| Crystal | experiment | Theory | Unit-cell parameter a [Å] | Mass density [g/cm3] | Average nearest-neighbor distance ⟨d<sub>NN</sub>⟩ [Å] | Average distance from Sn to its 12 nearest neighbors [Å] |
|---|---|---|---|---|---|---|
| inverse perovskite OSnSr<sub>3</sub> | a = 5.139 Å (cubic antiperovskite, single crystal, literature diffraction value), density = 4.78 g/cm³ (perovskite type) | DFT-PBEsol | 5.091 | 5.003 | 2.756 | 3.600 |